Computed values

When Ta2CrIr in P4/mmm is calculated with LAK, the volume is 15.9 Å³ per atom.
When GaPS2Se2 in No. 1 is calculated with r2SCAN, the volume is 24.8 Å³ per atom.
We ran PBEsol on TaNi2Pb in Fm-3m and found that its volume is 14.9 Å³ per atom.
We ran vdW-DF-cx on Ga2MgSrZn in No. 119 and found that its volume is 21.8 Å³ per atom.
When I2KTl in No. 160 is calculated with LDA, the volume is 40.1 Å³ per atom.
We ran r2SCAN+SOC on In4N2PAs in P3m1 and found that its volume is 20.8 Å³ per atom.
We ran PBEsol on barium hexafluorosilicate (BaSiF6) in No. 166 and found that its volume is 12.9 Å³ per atom. Experimentally, it has a volume of 13.08 Å³/atom (diffraction).
When BiCuPb in No. 216 (at 3 GPa) is calculated with HISS, the volume is 24.6 Å³ per atom.
We ran LDA on MgZn3S2Se2 in R3m and found that its volume is 21.1 Å³ per atom.
We ran r2SCAN on HfIrMgZn in No. 216 and found that its volume is 16.5 Å³ per atom.
We ran PET-OMAD-S+D3(BJ) (machine-learned potential) on Sb2SeTe2 in C2/m and found that its volume is 28.0 Å³ per atom. In the lab, Sb2SeTe2 (R-3m) shows a volume of 30.32 Å³/atom (302 K, diffraction).
When SbGaS3 in R3c is calculated with WC, the volume is 21.9 Å³ per atom.
We ran PBEsol on AlGa2InP4 in No. 115 (-0.5% biaxial strain in the (001) plane) and found that its volume is 21.3 Å³ per atom.
We ran TM on GePRu2Sc in No. 107 and found that its volume is 15.6 Å³ per atom.
We ran r2SCAN on AlGa4InSb6 in No. 156 and found that its volume is 30.0 Å³ per atom.
When chalcopyrite ZnGeP2 in I-42d is calculated with PET-OMAD-S (machine-learned potential), the volume is 19.7 Å³ per atom. Experiment gives ZnGeP2 (I-42d) a volume of 20.05 Å³/atom (diffraction).